Simulation summary

| Crystal | Space group | Case | Functional | Remark | Result | experiment |
|---|---|---|---|---|---|---|
| orthorhombic BeSiN<sub>2</sub> | Pmc2<sub>1</sub> | - | r2SCAN, averaged at 300 K, over all directions | - | average effective mass of holes 1.72 m₀ | - |
| orthorhombic YScSiS | Cmcm | - | PBEsol | - | net magnetic moment μ 0.00 Bohr magnetons per atom | - |
| HoCoSn | Pnma | - | r²SCAN | 4f moments left out | net magnetic moment μ 0.00 Bohr magnetons per atom | - |
| SrLaCrO4 | I4mm | neutral O vacancy | r2SCAN+U | - | net magnetic moment of the vacancy supercell relative to the pristine supercell 0.00 Bohr magnetons | - |
| K8Zr18N27 | P-3m1 | - | r²SCAN | - | theoretical energy band gap 0.00 eV | - |
| hexagonal close-packed Ni | - | - | OFR2 | - | net magnetic moment μ 0.65 Bohr magnetons per atom | Ni (Fm-3m): saturation moment per atom 0.6158 μB (0 K, saturation magnetisation) |
| rhombohedral Pb<sub>14</sub>GdAgS<sub>16</sub> | R-3m | - | r2SCAN+rVV10 | - | formation energy -0.77 eV/atom | - |
| chalcopyrite MgSnSb<sub>2</sub> | - | Al<sub>Sn</sub> | a hydrogen-like model (on r2SCAN+rVV10's band mass) | a hydrogen-like estimate | trap depth of the deepest defect level, relative to the nearest band edge 0.02 eV; E<sub>A</sub> − E<sub>V</sub> for Al 0.02 eV | - |
| Ta3Nb5GaGe7As8 | Pm | - | r²SCAN | - | formation energy -0.48 eV/atom | - |
| Pt5SnSb | P4/mmm | - | r²SCAN | - | theoretical density 16.40 g/cm³; energy above the convex hull of competing phases 29 meV per atom; cohesive energy (E<sub>coh</sub>) 5.23 eV/atom; total density of states (TDOS) at E<sub>F</sub> 0.42 per eV per atom | - |
| monoclinic Mg<sub>2</sub>InIrTeO<sub>8</sub> | C2 | - | r²SCAN | - | volume per atom 12.0 Å³ per atom | - |
| hexagonal Ti<sub>5</sub>Sn<sub>2</sub>B<sub>8</sub> | P-6m2 | - | r²SCAN | - | B<sub>0</sub> 182 GPa | - |
| tetragonal Rb<sub>3</sub>CuZn<sub>2</sub>Mo<sub>4</sub>O<sub>16</sub> | I-42d | - | r²SCAN | - | formation energy -2.04 eV/atom | - |
| orthorhombic CdCoO<sub>3</sub> | Pnma | - | r²SCAN | - | theoretical density 6.94 g/cm³; energy above the convex hull of competing phases 146 meV per atom; cohesive energy (E<sub>coh</sub>) 3.92 eV/atom | - |
| tetragonal CuAlO<sub>2</sub> | P4<sub>1</sub>2<sub>1</sub>2 | - | HSE06 | - | theoretical E<sub>g</sub> (direct) 3.08 eV | - |
| rhombohedral PtGa<sub>3</sub>Te | R-3m | - | r2SCAN+D4 | - | theoretical density 8.01 g/cm³; energy above the convex hull of competing phases 39 meV per atom; total density of states (TDOS) at E<sub>F</sub> 0.16 per eV per atom | - |
| PdCu47Ge6 | P1 | - | r²SCAN | - | volume per atom 11.9 Å³ per atom | - |
| monoclinic As<sub>2</sub>SeS<sub>2</sub> | P2<sub>1</sub>/c | - | r2SCAN+rVV10 | - | volume per atom 24.1 Å³ per atom | - |
| (100) orthorhombic Cr<sub>2</sub>Mo<sub>3</sub>O<sub>12</sub> surface | Pbcn | slab: large | r²SCAN | - | adsorption energy of H<sub>2</sub>O calculated with this run's functional -1.35 eV | - |
| monoclinic In<sub>12</sub>Ga<sub>11</sub>Si<sub>2</sub>P<sub>23</sub> | Pm | - | r²SCAN | - | formation energy -0.37 eV/atom | - |
| G-phase Hf<sub>6</sub>Ni<sub>16</sub>Ge<sub>7</sub> | - | - | r²SCAN | - | B<sub>0</sub> 198 GPa | - |
| (101) Ruddlesden-Popper Sr<sub>2</sub>MoO<sub>4</sub> surface | - | - | r²SCAN | - | work function 2.60 eV | - |
| monoclinic HfZrS<sub>3</sub> | C2/m | - | r²SCAN | - | formation energy -1.82 eV/atom | - |
| (010) orthorhombic ordered In<sub>0.5</sub>Ga<sub>0.5</sub>F<sub>2</sub> surface | Pnma | - | r²SCAN | - | surface energy σ 0.09 J/m² | - |
| (001) tetragonal TiWO<sub>2</sub>(PO<sub>4</sub>)<sub>2</sub> surface | P4/n | - | HSE06, as a correction to r2SCAN+U+rVV10 | - | HSE06 ionisation potential (IP) 9.54 eV; depth of the HSE06 conduction band edge below the vacuum level at the most stable surface 5.29 eV | - |
| cubic Ra<sub>2</sub>TaMoO<sub>6</sub> | Fm-3m | - | r2SCAN+U | - | volume per atom 14.4 Å³ per atom | - |
| (0001) hexagonal Hg<sub>3</sub>Nb<sub>13</sub>N<sub>12</sub> surface | P-6m2 | slab: large | RPBE | - | O adsorption energy (RPBE) 2.34 eV | - |
| tetragonal P<sub>2</sub>O<sub>5</sub> | P4<sub>1</sub>2<sub>1</sub>2 | - | G0W0 from r2SCAN | - | minimum direct band gap E<sub>g</sub> (G0W0 on r2SCAN) 7.99 eV; direct QP gap minus fundamental QP gap (G_0W_0 from r2SCAN) 0.00 eV | - |
| HfO2 | Pbca | - | r²SCAN | - | theoretical density 10.09 g/cm³; energy above the convex hull of competing phases 5 meV per atom; cohesive energy (E<sub>coh</sub>) 7.81 eV/atom | HfO2 (phase not stated): cohesive energy 7.815 eV per atom (heats of formation); HfO2 (tetragonal, P42/nmc): density 10 g/cm³ (high-temperature form) |
| rhombohedral Ti<sub>3</sub>Mo<sub>4</sub> | R-3m | - | r²SCAN | - | formation energy -0.10 eV/atom | - |
| (201) monoclinic CaTbFeCoSi<sub>4</sub> surface | P2<sub>1</sub>/m | - | r²SCAN | - | surface energy σ 1.39 J/m² | - |
| cubic Ag<sub>3</sub>GeO<sub>4</sub> | P-43n | - | r²SCAN | - | B<sub>0</sub> 103 GPa | - |